Compound; Symmetry; System; lab value; Method; Remark; Result
PdAuAg2In6; P2, no. 3; -; -; PBEsol; -; mean atomic volume 21.7 A^3/atom
HfTiIr4Zn2; I-4m2, no. 119; -; -; r2SCAN; -; "average DOS within approximately ±0.4 eV of the Fermi level 0.373 states/eV per atom; total energy with respect to the P4/mmm configuration with 100% unlike-atom pairs 86.90 meV atom⁻¹"
indium selenide bromide (InSeBr); P3m1, no. 156; -; -; RPA@r2SCAN; -; relative total energy (P63mc phase taken as zero) 3.47 meV atom⁻¹
titanium digermanide (TiGe2); I4/mmm, no. 139; -; TiGe2 (Fddd): band gap = 0 eV (metallic, no gap); WC; -; theoretical E_gap 0.00 eV
ordered LaZn1.5Cd2.5; C2, no. 5; -; -; r2SCAN; -; mean atomic volume 23.3 A^3/atom
In2AlP2As; Cm, no. 8; -; -; r2SCAN; -; average distance from the Al site to its 4 nearest neighbors 2.412 Å
Ta2W2Co; I4/mmm, no. 139; -; -; optB88-vdW; not the ground state; theoretical E_gap 0.00 eV
NpSeO5; -; freestanding sheet; -; PBEsol; -; VBM depth below vacuum 5.58 eV
Ni4AgAl3; P4/mmm; -; -; PET-OMat-S (machine-learned potential); without LO-TO splitting; highest phonon wavenumber at q = 0 (without LO–TO splitting) 382 1/cm
SnS; P63mc; -; SnS (Pnma): volume = 24.31 Å³/atom (diffraction); MACE-MPA-0 (machine-learned potential); doubtful; mean atomic volume 30.7 A^3/atom
Ga4N2PAs; P3m1, no. 156; -; -; PBEsol; -; average DOS within approximately ±0.2 eV of the Fermi level 0.099 states/eV per atom
FeAlGe; I4mm, no. 107; -; -; AM05; doubtful: it includes the strain energy of another functional's geometry; heat of formation -0.24 eV/atom